Calculated properties

Formula & Symmetry & Method & Calculated band gap [eV] & experiment \\
\hline
SrPdTl$_2$ & Cmcm, no. 63 & GGA-PBE & 0.0 & - \\
BaSrPdH$_4$ & Pnma, no. 62 & DD-r2SCANH with spin-orbit coupling & 2.6 & - \\
Si$_2$CNF & Pca2$_1$, no. 29 & HSE & 5.2 & - \\
AgInTe2 & Fd-3m & r²SCAN & 0.0 & AgInTe2 (I-42d): band gap 0.96 eV \\
Li$_4$Pt$_3$O$_8$ & C2/m, no. 12 & G0W0 with spin-orbit coupling & 3.1 & - \\
ReO(CN) & P31m, no. 157 & r²SCAN & 0.0 & - \\
RaBaFe$_2$O$_5$ & C2, no. 5 & HSE & 4.0 & - \\
Co2P & Amm2 & r2SCAN+rVV10 & 0.0 & - \\